Computed values

HSE06@PBE run on Ta2O5 [Cmmm], -0.8% uniaxial strain along [001] finished: theoretical min. direct gap = 4.596 eV; vs experiment: unstrained Ta2O5 (Amm2): band gap 4.0 eV (powder, diffuse reflectance)
PBE0 run on Hf3Si3N8 [P-6], at the lattice parameters of Ge3Si3N8 finished: theoretical min. direct gap = 2.868 eV
PBEsol run on 19H-carborundum [P3m1] finished: theoretical min. direct gap = 2.990 eV; vs experiment: SiC (cubic, F-43m): smallest direct gap 6.0 eV (300 K)
PBE+D3(BJ) run on Cd3SSeTe [P3m1], -3% biaxial strain in the (11-20) plane, other dimensions held finished: theoretical min. direct gap = 0.214 eV
r²SCAN run on LiAlSn2O6 [R3], ε_biax = +2.4% in the (0001) plane finished: theoretical min. direct gap = 2.938 eV
revTPSS run on KSn4P3O12 [R3c], (0001) in-plane biaxial strain of +2.4%, no out-of-plane cell relaxation (remark: doubtful: the cells may differ in a second way, such as a distortion that only some of them made, so their differences needn't come from the stated change) finished: theoretical min. direct gap = 4.069 eV
PBE run on M-yttrium orthoniobate, ε_[100] = -2.4%, uniaxial finished: theoretical min. direct gap = 3.668 eV; vs experiment: unstrained YNbO4 (monoclinic fergusonite, C2/c): band gap 4.55 eV (powder, UV-vis diffuse reflectance)
PBE+D3(BJ) run on CuInGeSe4 [I-4] finished: theoretical min. direct gap = 0.496 eV
GW (G0W0@PBE) run on hexagonal boron nitride, (0001) in-plane biaxial strain of -3%, no out-of-plane cell relaxation finished: theoretical min. direct gap = 5.503 eV; vs experiment: BN (hexagonal (layered), P63/mmc): smallest direct gap 6.42 eV (film, 300 K, photocurrent excitation spectroscopy)
vdW-DF2 run on SbGaN2 [P3m1] (remark: doubtful: the gap is so narrow that the bands may be crossed or inverted) finished: theoretical min. direct gap = 0.604 eV
HSE06 run on AlN [F-43m] finished: theoretical min. direct gap = 5.719 eV; vs experiment: AlN (F-43m): smallest direct gap 5.93 eV (film, spectroscopic ellipsometry)
PBE run on HfZr3O8 [Amm2], (001) in-plane biaxial strain of -1.5%, no out-of-plane cell relaxation finished: theoretical min. direct gap = 4.294 eV